DFT results

- TiGe2O6 in C222, No. 21: PBE0 calculated Eg^dir 6.744 eV
- Mg2SnSiO6 in R3, No. 146: LDA (VWN) calculated Eg 3.28 eV
- sulvanite-type copper tantalum sulfide in P-43m, No. 215: GGA-PBEsol (remark: without LO-TO splitting) highest Γ-point phonon frequency 414 cm-1; vs measured: Cu3TaS4 (P-43m): highest zone-centre phonon = 413 cm⁻¹ (nanostructure, Raman)
- rock-salt lithium bromide in Fm-3m, No. 225: GGA-PBE average electronic part of the relative permittivity 3.414, mean long-wavelength refractive index 1.848, extraordinary minus ordinary refractive index 0.000; vs measured: electronic permittivity = 3.16 (293 K), refractive index = 1.784 (at 589 nm, 298 K)